First-principles data

[DFT (r2SCAN)] gallium(III) arsenide: volume = 22.7 Å³/atom; vs lab value: volume 22.59 Å³/atom (diffraction)
[DFT (r2SCAN)] HfV3N2 in Amm2: density = 8.491 g/cm³, mean distance to the nearest neighbour = 2.004 Å, lattice constant a = 2.974 Å, lattice constant b = 6.598 Å, lattice constant c = 7.163 Å, mean distance from the V site to its 3 nearest neighbours = 1.995 Å
[r2SCAN+rVV10] ordered GeS1.5Se0.5 in Pm, at the lattice parameters of Hf2S3Se: theoretical smallest direct gap = 0.613 eV
[DFT (r2SCAN)] Al3BN3P in P3m1: density = 3.130 g/cm³, mean distance to the nearest neighbour = 1.832 Å, lattice constant a = 3.133 Å, lattice constant c = 10.28 Å, mean distance from the Al site to its first shell of neighbours = 1.898 Å
[DFT (r2SCAN)] molybdenum diarsenide in Cmc21: energy of formation = -0.25 eV/atom
[DFT (r2SCAN)] rhombohedral perovskite PrNiO3 (remark: doubtful): volume = 11.0 Å³/atom; vs lab value: PrNiO3 (Pnma): volume 11.09 Å³/atom (diffraction)
[r2SCAN+D3(BJ)] indium monosulfide in R3m, biaxially strained by -3.6% in the (0001) plane, cell otherwise fixed: mean distance to the nearest neighbour = 2.485 Å, shortest distance from S to its first shell of neighbours = 2.485 Å, longest distance from S to its first shell of neighbours = 2.486 Å
[LDA+U] BTaO4 in F-43m: shear modulus (Hill average) = 37.68 GPa, Young's modulus (Hill average) = 104.2 GPa, Poisson's ratio (Hill average) = 0.383, longitudinal speed of sound in a polycrystal = 7.087 km/s, transverse speed of sound in a polycrystal = 3.088 km/s
[SCAN] rock-salt gallium(II) telluride in Fm-3m: theoretical band gap = 0.00 eV; vs lab value: GaTe (layered, C2/m): band gap 1.8 eV (0 K)
[r2SCAN-L] Ta3Ti2CN4 in P-6m2, at the lattice parameters of Ta3V2CN4: net moment = 0.13 μB/atom
[AM05] KNaZrCl6 in I-4 (remark: doubtful): mean electron mass = 2.56 m_e
[hybrid DFT (HSE06)] indium monotelluride in Fm-3m, +3% shear deformation between [001] and [110] (remark: without LO-TO splitting): top optical phonon = 81 cm-1
[r2SCAN+D3(BJ)] ordered NaBa0.5Sr0.5Bi in P-4m2: hole mass (harmonic mean over directions) = 1.034 m_e
[hybrid DFT (HSE06)] B5N2Sb2As in Cm: density of states within about 0.4 eV of the Fermi level = 0.035 states/eV per atom
[DFT (r2SCAN)] AlInGa4PAs5 in Pmm2: volume = 23.2 Å³/atom
[revM11] AlB2P2As in I-4m2, under biaxial strain of -1.5% in the (100) plane: theoretical smallest direct gap = 6.002 eV
[MGGAC] AgBS2 in I-42d: mean electron mass = 0.37 m_e
[MN15-L] ScAlBi2O6 in Cm: theoretical band gap = 2.71 eV
[DFT (r2SCAN)] ordered Zn0.25Mg0.75Se0.25Te0.25S0.5 in Pmm2: highest zone-centre vibration of the computed cell = 331.3 cm⁻¹, energy of mixing from ZnMg3SeTe3 and ZnMg3SeS3 in the Pmm2 structure = 39.95 meV/atom
[DFT-PBEsol] Heusler YPd2Sn (remark: without LO-TO splitting): top optical phonon = 174 cm-1
[DFT-PBEsol] CoPtNi2N in P4/mmm (remark: not the ground state): volume = 10.5 Å³/atom
[hybrid DFT (HSE06)] MoRh6Ga in P4/mmm: density of states within about 0.2 eV of the Fermi level = 0.407 states/eV per atom
[hybrid DFT (HSE06)] β-tin, under biaxial strain of +1% in the (110) plane: density of states within about 0.2 eV of the Fermi level = 0.419 states/eV per atom, mean Fermi velocity = 14.27 10⁵ m/s, energy relative to the unstrained cell = 1.700 meV/atom, mean in-plane stress, positive in tension = 1.008 GPa
[mBEEF] PbSnTeSe in P21/m (remark: doubtful: it includes the strain energy of another functional's geometry): energy of formation = -0.36 eV/atom
[vdW-DF] HfZrPt2S8 in C2/m (remark: doubtful): hole mass (harmonic mean over directions) = 0.912 m_e
[DFT-PBEsol] Ba2Mn2FeCoP4 in C222, at 9 GPa: lowest optical phonon at the zone centre (negative if imaginary) = 114.3 cm⁻¹
[rev-vdW-DF2] Co2GaGe in Fm-3m, under biaxial strain of +4.5% in the (001) plane: net moment = 0.26 μB/atom
[hybrid DFT (HSE06)] ordered Mg0.5Hg0.5Se in Pmn21: theoretical band gap = 1.36 eV
[DFT-PBEsol] ordered Ga0.75Al0.25P0.5Sb0.5 in R3m (remark: without LO-TO splitting): top optical phonon = 426 cm-1
[DFT (r2SCAN)] titanium orthosilicate in Pmc21: mean electron mass = 1.84 m_e
[DFT-PBEsol] ordered NbW0.5Mo0.5 in P4mm: volume = 16.4 Å³/atom
[DFT (r2SCAN)] ordered Mg0.5Zn0.5O in P-6m2: lattice constant a = 3.472 Å, lattice constant c = 4.276 Å, density = 4.528 g/cm³, mean distance to the nearest neighbour = 2.004 Å, shortest distance from Zn to another atom = 2.004 Å